DFT results

When the point defect N_{O} (next to 1 W) in tetragonal WO3 (space group P-42_1m) (doped with 4.17% nitrogen) is calculated with r²SCAN, the net μ_spin per cell is 1 μB and the largest on-site spin moment is 0.522 μB. We ran r²SCAN on the point defect Va_{Pt}^{0} in cubic Ti4PdPt3Ge4 (space group P-43m) (vs. pure elements, 24 atoms/cell) and found that its ΔEf is 3.41 eV. We ran GGA-PBEsol on orthorhombic ScTaO4 (space group Cmc2_1) (remark: doubtful) and found that its electron band mass is 2.02 m_0. We ran GGA-PBEsol on tetragonal EuCo2As2 (space group I4/mmm) and found that its mean atomic volume is 16.0 Å³ per atom. We ran PET-OMat-S (machine-learned potential) on TiVO4 (space group Cm) and found that its mean atomic volume is 12.1 Å³ per atom. When Sb substituting for Se in a sheet of In2SeS (11.1% Sb) is calculated with HSEsol (remark: doubtful: the step to a band edge, which was taken from another method's bands, may not hold here), the computed energy gap between occupied and unoccupied states is 0.222 eV. When Ti2GaAl (space group Pmmm) (under +1% of biaxial strain in the (001) plane ({100} on the underlying tetragonal axes)) is calculated with GGA-PBE, the cell parameter a is 2.853 Å, the b-axis length is 4.070 Å and the c-axis length is 5.569 Å. We ran r²SCAN on the point defect Si_{Co}^{0} in tetragonal Co2NiSi6 (space group I4/mmm) (vs. pure elements, 45 atoms/cell) and found that its ΔEf is 2.97 eV. When Ta substituting for Ti (site 1 of 2) in HfZrTi2S8 (space group Pm) (1 in 4) is calculated with GGA-PBEsol, the substitutional energy is 0.96 eV. When monoclinic Nb6C5 (space group C2/m) is calculated with GGA-PBEsol, the mean atomic volume is 11.9 Å³ per atom. As measured, it has a volume of 12.00 Å³/atom (diffraction). When the (11-20) surface of Ge5Si (space group P3m1) (6.1 Å film, hydrogen-capped) is calculated with PET-OMat-S (machine-learned potential), the excess energy per unit surface area vs. the bulk and free H2 molecules is 0.208 J m-2. When monoclinic In6P2As2BiSb (space group C2) is calculated with SevenNet-0 (machine-learned potential), the bulk modulus B is 41 GPa. When In3P2As (space group P3m1) is calculated with r²SCAN, the mean atomic volume is 26.6 Å³ per atom. When an atomically thin sheet of orthorhombic GeTe (space group Ibam) (1L) is calculated with rev-vdW-DF2, the E_vac − E_VBM is 4.88 eV. We ran GGA-PBEsol on trigonal Ga3Sc2AlN6 (space group P31m) and found that its mean atomic volume is 12.1 Å³ per atom. When the (100) surface plane of orthorhombic HfPtGe2 (space group Pmn2_1) (7.7 Å thin film) is calculated with rev-vdW-DF2, the density of electronic states g(E) within roughly 0.2 eV on either side of the Fermi level is 0.647 states/eV per atom. We ran r²SCAN+D3(BJ) on an atomically thin sheet of monoclinic Sb4Se3Te3 (space group Cm) (N = 2 layers) (remark: doubtful) and found that its electron affinity (EA) is 4.28 eV. We ran GGA-PBE on tetragonal Ti3CN2 (space group I4/mmm) (remark: doubtful: it includes the strain energy of another functional's geometry) and found that its formation enthalpy is -1.53 eV/atom. When Hf2ZrTiO8 (space group P-42m) is calculated with GGA-PBE, the theoretical density is 7.890 g cm⁻³, the average nearest-neighbor distance ⟨dNN⟩ is 2.005 Å, the cell parameter a is 5.079 Å, the c-axis length is 5.092 Å and the mean Ti–neighbor distance (4 nearest neighbors) is 1.870 Å. We ran PBE+D3(BJ) on an atomically thin sheet of monoclinic As4S3Se3 (space group Cm) (1L) and found that its E_vac − E_VBM is 5.27 eV. We ran GGA-PBE on A15 Ta3Au and found that its theoretical density is 17.10 g cm⁻³, its average nearest-neighbor distance ⟨dNN⟩ is 2.696 Å, its cell parameter a is 5.237 Å and its mean Au–neighbor distance (12 nearest neighbors) is 2.928 Å. Measurements on it find a = 5.224 Å (A15). We ran GGA-PBE on cubic YAl2 (space group Fd-3m) (remark: doubtful: the average over energy may be far from the value at the Fermi level itself, and can even change the other way) and found that its density of electronic states g(E) within roughly 0.4 eV on either side of the Fermi level is 0.500 states/eV per atom. When the (110) surface of TaVC2 (space group P4/mmm) (8.6 Å film) is calculated with GGA-PBEsol, the density of electronic states g(E) within roughly 0.2 eV on either side of the Fermi level is 0.545 states/eV per atom. When the point defect Ge_{Mg}^{0} in tetragonal MgGa2GeN4 (space group I-4) (supercell of 32 atoms) is calculated with r²SCAN, the computed largest spacing between adjacent energy levels near the Fermi level is 1.940 eV and the computed energy gap between occupied and unoccupied states is 0.000 eV. When the (010) surface plane of orthorhombic LiInF4 (space group Pbcn) (11.7 Å thin film) is calculated with GGA-PBEsol, the E_vac − E_VBM is 9.31 eV. When rhombohedral CuAg3SO (space group R3m) is calculated with GGA-PBE, the bulk modulus B is 58 GPa. When rock-salt HfN is calculated with CHGNet 0.3.0 (machine-learned potential), the bulk modulus B is 248 GPa. As measured, HfN (Fm-3m) has a bulk modulus of 260 GPa. We ran HSE on the (11-20) surface plane of trigonal Li2ClBr (space group P3m1) (4.0 Å thin film) and found that its E_vac − E_VBM is 8.37 eV. We ran optB88-vdW on cubic SnGe (space group F-43m) (remark: doubtful) and found that its density of electronic states g(E) within roughly 0.2 eV on either side of the Fermi level is 0.054 states/eV per atom. We ran BLYP on the (111) surface plane of cubic LiCd (space group Fd-3m) (11.2 Å thin film) (remark: doubtful: it includes the strain energy of another functional's geometry) and found that its surface energy per unit area is 0.38 J m-2. When an atomically thin sheet of rhombohedral GaAlO3 (space group R3m) (1L) is calculated with LDA+SOC (remark: doubtful), the electron affinity (EA) is 7.19 eV. We ran GGA-PBE on tetragonal HfZrGeSiO8 (space group I-4) and found that its bulk modulus B is 215 GPa.